First-principles data

cuprite Cu$_{2}$O, (111) surface, d$_{slab}$ = 7.3 Å by DFT-PBEsol -> electron affinity 4.3 eV [lab value: Cu2O (cuprite, Pn-3m): electron affinity = 3.1 eV (300 K, approximate value)]
AlSb, (110) surface, d$_{slab}$ = 6.5 Å by DFT-r2SCAN -> electron affinity 4.9 eV [lab value: electron affinity = 3.6 eV ((110) face, photoelectric threshold minus the band gap)]
triclinic Sn$_{3}$Se$_{2}$S$_{4}$ (space group P$\bar{1}$, triclinic), sheet, 1 layer thick by PBE+D3(BJ) -> electron affinity 5.2 eV
antifluorite Li$_{2}$S (space group Fm$\bar{3}$m, cubic), (111) surface, d$_{slab}$ = 13.1 Å by HSE06@PBE -> electron affinity 0.9 eV
1T-SnS$_{2}$, sheet, 1 layer thick by PBE+D3 -> electron affinity 5.4 eV [lab value: SnS2 (P-3m1): electron affinity = 4.2 eV]
4H-GaSe, sheet, 3 monolayers by PBE0@PBE -> electron affinity 3.3 eV [lab value: GaSe (phase not stated): electron affinity = 3.35 eV]
orthorhombic InAl$_{2}$P$_{2}$As (space group Imm2, orthorhombic), (100) surface, d$_{slab}$ = 6.0 Å by DFT-PBEsol -> electron affinity 5.0 eV
rutile HfO$_{2}$ (space group P4$_{2}$/mnm, tetragonal), (100) surface, d$_{slab}$ = 9.7 Å by HSE06@PBE -> electron affinity 2.9 eV [lab value: HfO2 (phase not stated): electron affinity = 2.5 eV]
InGaN$_{2}$, (11-20) film, around 8 Å in thickness, indices relative to the ordered structure's axes by HSE06@PBE -> electron affinity 4.5 eV
rhombohedral AsSbSTe$_{2}$ (space group R3m, rhombohedral), sheet, 3 monolayers by PBE0@PBE -> electron affinity 3.8 eV
tetragonal Zn$_{5}$S$_{2}$Se$_{2}$Te (space group I$\bar{4}$m2, tetragonal), (100) surface, d$_{slab}$ = 4.0 Å by PBE+D3(BJ) -> electron affinity 3.4 eV
tetragonal ZrHfSe$_{4}$ (space group I$\bar{4}$m2, tetragonal), (100) surface, d$_{slab}$ = 7.9 Å by DFT-PBEsol -> electron affinity 5.1 eV